First-principles data

Pb2CaNSb (space group P4/mmm) was studied in PET-OMat-S (machine-learned potential), where its C44 equals 26.66 GPa, its Poisson's ratio ν_H in the Hill approximation equals 0.319, its longitudinal sound speed in the polycrystalline material equals 3.316 km s⁻¹, its polycrystalline transverse sound velocity equals 1.710 km s⁻¹ and its Debye temperature from elastic constants equals 194.0 K.
Within DFT (r2SCAN), hexagonal Hf₂N₂Se (space group P6₃/mmc, No. 194) (+1.6% (0001) biaxial strain) is found to have an a of 3.664 Å, a c-axis length of 13.01 Å, a ρ_calc of 10.19 g/cm^3, an average nearest-neighbor distance of 2.284 Å, a minimum first-shell distance around Hf of 2.129 Å and a maximum distance from Hf to its first-shell neighbors of 2.154 Å.
Within MACE-MPA-0 (machine-learned potential), tetragonal niobium tetratelluride (space group P4/mcc, No. 124) (-0.75% (100) biaxial strain) is found to have a V/N of 29.1 Å³/atom. As measured, unstrained NbTe4 (P4/mcc) has a volume of 27.67 Å³/atom (diffraction).
La2YBiTe2 (space group Imm2) (+2.4% uniaxial strain along [001], other dimensions held) was studied in DFT-LDA, where its theoretical E_g equals 0.00 eV.
rhombohedral Ti₃V₃MoMn (space group R3̄, No. 148) was studied in DFT (PBEsol) (remark: without LO-TO splitting), where its ω_max(Γ) equals 324 1/cm.
Within DFT (r2SCAN), body-centered cubic gold is found to have an electronic density of states near the Fermi level (within about 0.2 eV) of 0.270 states/eV per atom and an average v_F of 14.65 10⁵ m/s.
triclinic CuGeF₆ (space group P1̄, No. 2) was studied in PBE0-1/3, where its theoretical E_g equals 7.19 eV.
Within DFT (r2SCAN), rhombohedral CaLaPTe (space group R3m, No. 160) is found to have a directionally averaged hole effective mass (harmonic mean) of 0.417 mₑ, a shear modulus (VRH average) of 33.56 GPa, a Young's modulus (Voigt–Reuss–Hill average) of 83.30 GPa, a C11 of 99.22 GPa and a C12 of 29.89 GPa.
Within PET-OMat-S (machine-learned potential), MnAl6 (space group Cmcm) is found to have a V/N of 15.3 Å³/atom.
Within SevenNet-l3i5 (machine-learned potential), tetragonal Ti₄CoCu₃ (space group I4mm, No. 107) (remark: without LO-TO splitting) is found to have an ω_max(Γ) of 264 1/cm.
Within DFT (r2SCAN), tetragonal NbIr₃Al₂ (space group P4/mmm, No. 123) is found to have a formation energy of -0.97 eV/atom.
Within PET-OMAD-S (machine-learned potential), hexagonal LiZrPd₂ (space group P6₃/mmc, No. 194) is found to have a C44 of 41.24 GPa, a Poisson's ratio ν_H in the Hill approximation of 0.343, a longitudinal sound speed in the polycrystalline material of 4.701 km s⁻¹, a polycrystalline transverse sound velocity of 2.298 km s⁻¹ and a Debye temperature from elastic constants of 303.6 K.
trigonal CoNi₃PbGe (space group P3m1, No. 156) was studied in DFT (PBEsol), where its electronic density of states near the Fermi level (within about 0.2 eV) equals 0.841 states/eV per atom, its spin polarization near E_F equals -3.10 % and its largest local spin magnetic moment μ_spin equals 0.235 Bohr magnetons.
Within DFT-LDA, CsBiSSe (space group R3m) (+1.6% biaxial strain in the (0001) plane, other dimensions held) is found to have an electron effective mass of 0.19 mₑ.
Within HISS, monoclinic BaGd₂S₃ (space group C2/m, No. 12) is found to have a theoretical E_g of 0.00 eV.
Within DFT (r2SCAN), K2CdGe (space group Cmcm) (on the lattice of K2CdSn) is found to have an average nearest-neighbor distance of 3.167 Å and an average Ge-site bond length (2 nearest neighbors) of 2.642 Å.
Within SevenNet-0 (machine-learned potential), ScPtCu2 (space group P4/mmm) (remark: doubtful: it relaxed to a cell whose proportions differ from the given one's by over 8%; without LO-TO splitting) is found to have an ω_max(Γ) of 203 1/cm.
Within DFT (PBEsol), orthorhombic scandium tantalate (space group P2₁2₁2, No. 18) is found to have a V/N of 11.6 Å³/atom.
Pb3CdSe4 (space group I4/mmm) was studied in TM, where its formation energy equals -0.52 eV/atom.
Within DFT-LDA, tetragonal lanthanum bismuthide (space group P4/mmm, No. 123) (under 3 GPa) (remark: doubtful) is found to have an average v_F of 3.606 10⁵ m/s.
monoclinic SrCuNiP₂ (space group C2, No. 5) was studied in optPBE-vdW, where its theoretical E_g equals 0.00 eV.
monoclinic C₈H₂₈F₁₀N₄O₂Ti₂ (space group P2₁/c, No. 14) was studied in DFT-LDA (remark: not the ground state), where its net magnetization equals 0.00 Bohr magnetons per atom.
tetragonal RhAg₃Pd₂ (space group P4/mmm, No. 123) was studied in DFT (r2SCAN), where its V/N equals 15.9 Å³/atom.
Within PET-OMat-S (machine-learned potential), Sn3Cd4SeTe6 (space group C2/m) is found to have a minimum optical phonon frequency ω_min at the Γ point (imaginary modes negative) of -61.76 1/cm.
Within DFT (r2SCAN), trigonal Ca₃Fe₂PbO₉ (space group P3̄m1, No. 164) (using the Ba₃Fe₂PbO₉ cell parameters) is found to have an average nearest-neighbor distance of 2.066 Å and an average Ca-site bond length (12 nearest neighbors) of 2.839 Å.
rhombohedral ZnNiO₂ (space group R3m, No. 160) (FM configuration) was studied in DFT (PBEsol), where its net magnetization equals 0.50 Bohr magnetons per atom.
Within WC, monoclinic Co₂AgNi₅ (space group P2, No. 3) (+1.5% (001) biaxial strain) is found to have a theoretical E_g of 0.00 eV.
Within HSE06+BSE, orthorhombic oxygen (space group Cmcm, No. 63) is found to have a binding energy of the first direct exciton of 1.566 eV, an E_opt (first bright exciton) of 0.705 eV and an onset of the high-absorption region (α ≥ 10/μm) of 0.581 eV.
Li7Sn (space group P-1) was studied in DFT (r2SCAN), where its electronic density of states near the Fermi level (within about 0.2 eV) equals 0.281 states/eV per atom, its shear modulus (VRH average) equals 10.06 GPa, its Young's modulus (Voigt–Reuss–Hill average) equals 25.84 GPa, its Poisson's ratio ν_H in the Hill approximation equals 0.283, its longitudinal sound speed in the polycrystalline material equals 4.265 km s⁻¹ and its polycrystalline transverse sound velocity equals 2.345 km s⁻¹.
Within DFT (r2SCAN), YLuSi2O7 (space group C2) (on the lattice of YLuGe2O7) (remark: doubtful) is found to have a directionally averaged hole effective mass (harmonic mean) of 2.945 mₑ.
Zr2Fe2In (space group P4/mbm) was studied in TM, where its electronic density of states near the Fermi level (within about 0.2 eV) equals 0.799 states/eV per atom, its spin polarization near E_F equals -3.45 % and its largest local spin magnetic moment μ_spin equals 1.788 Bohr magnetons.
hexagonal Cs₂AgAuTe₂ (space group P6̄m2, No. 187) was studied in HSE12, where its theoretical minimum direct energy gap equals 0.463 eV and its directionally averaged hole effective mass (harmonic mean) equals 0.073 mₑ.